Calculated properties

Crystal & Space group & Theory & K$_0$ [GPa] & expt. \\
\hline
ordered W$_{0.5}$Mo$_{0.5}$C & P$\bar{6}$m2 & PBE & 367 & W0.5Mo0.5C (alloy, P-6m2): bulk modulus = 399.9 GPa (in situ high-pressure XRD) \\
tantalum vanadium boride TaV$_2$B$_4$ & Immm & r2SCAN & 299 & - \\
PaS3Tl & Pnma & r2SCAN+rVV10 & 52 & - \\
Pd2InBi2 & I4/mmm & r2SCAN & 59 & - \\
gadolinium magnesium germanide Gd$_2$MgGe$_2$ & P4/mbm & PBE & 68 & - \\
CrTiO4 & Cmmm & PBE & 210 & - \\
cubic perovskite RbGeBr$_3$ & - & r2SCAN+rVV10 & 27 & - \\
ZrGa2-type TiAl$_2$ & - & PBE & 109 & - \\